Computed values

crystal; space group; system; theory; remark; result; measured
(110) NbO₂ surface; I4₁/a, #88; 6.9 Å thick; DFT (PBE); -; E_vac − EF 3.76 eV; -
Al₂S₃; R3̄c, #167; substitutional I on the S site, 1-in-18 replacement; DFT (PBE); -; "theoretical largest eigenvalue gap in the neighborhood of the Fermi level 1.877 eV; theoretical highest occupied to lowest unoccupied eigenvalue gap 0.000 eV"; undoped Al2S3 (P61): band gap 4.1 eV
(100) Fe₆AlAsN₂ surface; I4̄2m, #121; 10.4 Å thick; DFT (r2SCAN); -; magnetization M 1.33 Bohr magnetons per atom; -
In2GaAl2As5; Cm; -; PBE+D3; -; ΔHf -0.37 eV per atom; -
(001) WTiO₄ surface; P2₁/c, #14; 9.9 Å thick; optB88-vdW; -; theoretical band gap 0.24 eV; -
Mg₆SeSTe₄; C2/m, #12; -; DFT (PBE); doubtful; electron effective mass 0.24 mₑ; -
(112̄0) ordered ZnS₀.₅Se₀.₅ surface; R3m, #160; 7.9 Å thick; HSE06@PBE; -; theoretical band gap 3.12 eV; -
(101̄0) Hf₂CN surface; P3̄m1, #164; 8.2 Å thick; DFT (PBEsol); -; density of states within about 0.2 eV of the Fermi energy 0.601 states/eV per atom; -
CdI2; -; Al substituting for Cd in a sheet, under +2.25% of biaxial strain in its plane, 14.3% Al; HSE06@PBE; -; ionisation energy 4.71 eV; -
Cd₃Ga₂GeO₈; Cm, #8; -; DFT (PBE); -; mean bond length at the Cd site for 4-fold coordination 2.230 Å; -
YInO₃; Pm, #6; -; DFT (r2SCAN); -; cell volume per atom 13.0 A^3/atom; YInO3 (P63cm): volume 13.86 Å³/atom (diffraction)
(101) tetragonal PtS surface; -; 12.1 Å thick; DFT (PBE); -; electron affinity 4.86 eV; -
SnGe4SeTe4; R3m; -; PET-MAD-S 1.6 (machine-learned potential); -; cell volume per atom 28.1 A^3/atom; -
NbS₂; P6₃mc, #186; nanosheet, number of layers: 1; LDA (VWN); -; density of states within about 0.2 eV of the Fermi energy 0.601 states/eV per atom; -
InGa₃Al₂N₆; P4̄m2, #115; -; SevenNet-l3i5 (machine-learned potential); -; bulk elastic modulus 165 GPa; -
BaFe₂Al₉; P6/mmm, #191; substitutional Ga on the Fe site, 1-in-4 replacement; DFT (PBE); -; "a 8.024 Å; c-axis lattice parameter 4.037 Å; average distance from the dopant site to its 9 nearest neighbors 2.633 Å; change in cell volume per atom 3.048 %"; -